{"formula": "orthorhombic AgHg", "sg": "Pmma, No. 51", "xc": "DFT (PBEsol)", "volume [Å³ per atom]": 18.7}
{"formula": "trigonal HgGeTe", "sg": "P3m1, No. 156", "xc": "r²SCAN+rVV10", "volume [Å³ per atom]": 27.1}
{"formula": "tetragonal Hf2ZrO6", "sg": "P42/nmc, No. 137", "xc": "HSE06 hybrid DFT", "volume [Å³ per atom]": 11.1}
{"formula": "cubic CaZr3N3H", "sg": "Pm-3m, No. 221", "xc": "r2SCAN meta-GGA", "volume [Å³ per atom]": 12.5}
{"formula": "trigonal SrY3Si8CN13", "sg": "P3, No. 143", "xc": "r²SCAN0", "volume [Å³ per atom]": 11.6}
{"formula": "tetragonal BaCu4AsS2", "sg": "P4/mmm, No. 123", "xc": "r2SCAN meta-GGA", "volume [Å³ per atom]": 17.6}
{"formula": "Ru2TiGe", "sg": "P4/mmm", "xc": "HSE06 hybrid DFT", "volume [Å³ per atom]": 13.6}
{"formula": "monoclinic CaTbGe3", "sg": "P21/m, No. 11", "xc": "r2SCAN meta-GGA", "volume [Å³ per atom]": 22.7}
{"formula": "orthorhombic MgInSbTe", "sg": "Pmn21, No. 31", "xc": "r²SCAN+rVV10", "volume [Å³ per atom]": 34.2}
{"formula": "orthorhombic GaAlP2", "sg": "Pmc21, No. 26", "xc": "r2SCAN meta-GGA", "volume [Å³ per atom]": 20.4}
{"formula": "AgGe3Te4", "sg": "Pm", "xc": "r²SCAN+rVV10", "volume [Å³ per atom]": 25.7}
{"formula": "triclinic Lu7InNb8O31", "sg": "P1, No. 1", "xc": "r2SCAN meta-GGA", "volume [Å³ per atom]": 12.1}
{"formula": "Mn2FeRh3PdIn", "sg": "Pmn21", "xc": "r2SCAN meta-GGA", "volume [Å³ per atom]": 14.7}
{"formula": "rhombohedral Zn3W3O8", "sg": "R-3m, No. 166", "xc": "r2SCAN meta-GGA", "volume [Å³ per atom]": 13.3}
{"formula": "CeZr2C2N", "sg": "P4/nmm", "xc": "DFT (PBEsol)", "volume [Å³ per atom]": 13.7}
{"formula": "tetragonal NaSr2Co8Al8", "sg": "P4/mmm, No. 123", "xc": "r2SCAN meta-GGA", "volume [Å³ per atom]": 16.6}
{"formula": "orthorhombic Ca3Mo2O9", "sg": "Pnma, No. 62", "xc": "r2SCAN meta-GGA", "volume [Å³ per atom]": 18.2}
{"formula": "trigonal Zn4GeTe5", "sg": "P3m1, No. 156", "xc": "r²SCAN+rVV10", "volume [Å³ per atom]": 28.1}
{"formula": "Ca15BeZrO3(SeO3)15", "sg": "P1", "xc": "r²SCANh", "volume [Å³ per atom]": 13.9}
{"formula": "monoclinic Al(NH2)F2", "sg": "Cc, No. 9", "xc": "vdW-DF3-opt2", "volume [Å³ per atom]": 8.1}
{"formula": "Rb4KAu2Br3", "sg": "P4/mmm", "xc": "r²SCAN+rVV10", "volume [Å³ per atom]": 32.7}
{"formula": "monoclinic BaHf20Se12", "sg": "P2/m, No. 10", "xc": "r2SCAN meta-GGA", "volume [Å³ per atom]": 22.2}
{"formula": "KScO2", "sg": "P63/mmc", "xc": "HSE06 hybrid DFT", "volume [Å³ per atom]": 13.6}
{"formula": "CsHf20C16Sb8", "sg": "P-3m1", "xc": "r²SCAN+rVV10", "volume [Å³ per atom]": 18.4}
{"formula": "orthorhombic CuScO3", "sg": "Pnma, No. 62", "xc": "r2SCAN meta-GGA", "volume [Å³ per atom]": 9.8}
{"formula": "Mg8Mo16PoO55", "sg": "P1", "xc": "HSE06 hybrid DFT", "volume [Å³ per atom]": 16.4}
{"formula": "trigonal NiAu17In9Sn9", "sg": "P31m, No. 157", "xc": "r2SCAN meta-GGA", "volume [Å³ per atom]": 22.2}
{"formula": "Li2O", "sg": "Fm-3m", "xc": "r2SCAN meta-GGA", "volume [Å³ per atom]": 8.0, "lab value": "volume = 8.23 Å³/atom (diffraction)"}
{"formula": "hexagonal EuTa7O19", "sg": "P-6c2, No. 188", "xc": "r2SCAN meta-GGA", "volume [Å³ per atom]": 12.4}
{"formula": "tetragonal Zr3Ir", "sg": "I-42m, No. 121", "xc": "r2SCAN meta-GGA", "volume [Å³ per atom]": 20.8, "lab value": "volume = 20.59 Å³/atom (diffraction)"}
{"formula": "tetragonal Ti8Ta3C11", "sg": "I4/mmm, No. 139", "xc": "r2SCAN meta-GGA", "volume [Å³ per atom]": 10.4}
{"formula": "orthorhombic CuInTiS3", "sg": "Cmcm, No. 63", "xc": "r2SCAN meta-GGA", "volume [Å³ per atom]": 19.2}